First-principles data

According to GGA-PBEsol, half-Heusler VRuSb in F-43m has a Poisson's ratio νH in the Hill approximation of 0.371, an isotropic aggregate VP of 5.378 km s⁻¹, a polycrystalline transverse sound velocity of 2.432 km s⁻¹ and an elastic Debye temperature θD of 313.0 K.
According to r2SCAN meta-GGA, ZrAg₂In in #10 (remark: doubtful) has a Poisson's ratio νH in the Hill approximation of 0.372, an isotropic aggregate VP of 3.850 km s⁻¹, a polycrystalline transverse sound velocity of 1.740 km s⁻¹ and an elastic Debye temperature θD of 214.3 K.
At the HSE06 hybrid DFT level, TiNi₂ in #227 shows a Poisson's ratio νH in the Hill approximation of 0.330, an isotropic aggregate VP of 6.381 km s⁻¹, a polycrystalline transverse sound velocity of 3.215 km s⁻¹ and an elastic Debye temperature θD of 466.3 K.
According to HSE06 hybrid DFT, HfFeCoGa in #216 has a Poisson's ratio νH in the Hill approximation of 0.218, an isotropic aggregate VP of 5.792 km s⁻¹, a polycrystalline transverse sound velocity of 3.479 km s⁻¹ and an elastic Debye temperature θD of 484.3 K.
At the r2SCAN meta-GGA level, Nb3Sb in Pm-3n (at 2 GPa) shows a Poisson's ratio νH in the Hill approximation of 0.292, an isotropic aggregate VP of 5.849 km s⁻¹, a polycrystalline transverse sound velocity of 3.170 km s⁻¹ and an elastic Debye temperature θD of 400.5 K. Measurements on Nb3Sb (Pm-3n) at ambient pressure find a Debye temperature of 345 K (by calorimetry).
At the DFT-LDA level, zinc blende magnesium selenide shows a Poisson's ratio νH in the Hill approximation of 0.362, an isotropic aggregate VP of 4.606 km s⁻¹, a polycrystalline transverse sound velocity of 2.144 km s⁻¹ and an elastic Debye temperature θD of 244.8 K.
According to GGA-PBEsol, Cs₂SrCaCl₆ in #225 has a Poisson's ratio νH in the Hill approximation of 0.295, an isotropic aggregate VP of 3.664 km s⁻¹, a polycrystalline transverse sound velocity of 1.977 km s⁻¹ and an elastic Debye temperature θD of 205.0 K.
At the SOGGA level, Na3TaS4 in P-43m shows a Poisson's ratio νH in the Hill approximation of 0.310, an isotropic aggregate VP of 2.736 km s⁻¹, a polycrystalline transverse sound velocity of 1.436 km s⁻¹ and an elastic Debye temperature θD of 139.4 K.
According to GGA-PBEsol, HfNb3CN3 in Pm-3m has a Poisson's ratio νH in the Hill approximation of 0.274, an isotropic aggregate VP of 7.460 km s⁻¹, a polycrystalline transverse sound velocity of 4.166 km s⁻¹ and an elastic Debye temperature θD of 623.6 K.
At the GGA-PBEsol level, Cu₂Si in #63 shows a Poisson's ratio νH in the Hill approximation of 0.306, an isotropic aggregate VP of 5.876 km s⁻¹, a polycrystalline transverse sound velocity of 3.105 km s⁻¹ and an elastic Debye temperature θD of 453.7 K.
At the GGA-PBEsol level, CaPtN in #131 shows a Poisson's ratio νH in the Hill approximation of 0.300, an isotropic aggregate VP of 4.768 km s⁻¹, a polycrystalline transverse sound velocity of 2.549 km s⁻¹ and an elastic Debye temperature θD of 333.4 K.
At the GGA-PBEsol level, La₇In in #225 shows a Poisson's ratio νH in the Hill approximation of 0.253, an isotropic aggregate VP of 2.957 km s⁻¹, a polycrystalline transverse sound velocity of 1.701 km s⁻¹ and an elastic Debye temperature θD of 177.8 K.
At the GGA-PBEsol level, cubic perovskite CsMgCl3 in Pm-3m shows a Poisson's ratio νH in the Hill approximation of 0.245, an isotropic aggregate VP of 4.338 km s⁻¹, a polycrystalline transverse sound velocity of 2.522 km s⁻¹ and an elastic Debye temperature θD of 283.3 K.
According to HSE06 hybrid DFT, NbPt₂ in #227 has a Poisson's ratio νH in the Hill approximation of 0.307, an isotropic aggregate VP of 5.098 km s⁻¹, a polycrystalline transverse sound velocity of 2.691 km s⁻¹ and an elastic Debye temperature θD of 353.2 K.
According to GGA-PBEsol, BaSrGaGe in #38 has a Poisson's ratio νH in the Hill approximation of 0.233, an isotropic aggregate VP of 3.436 km s⁻¹, a polycrystalline transverse sound velocity of 2.027 km s⁻¹ and an elastic Debye temperature θD of 212.4 K.
According to GGA-PBEsol, ScGaF6 in Fm-3m has a Poisson's ratio νH in the Hill approximation of 0.300, an isotropic aggregate VP of 7.337 km s⁻¹, a polycrystalline transverse sound velocity of 3.918 km s⁻¹ and an elastic Debye temperature θD of 530.9 K.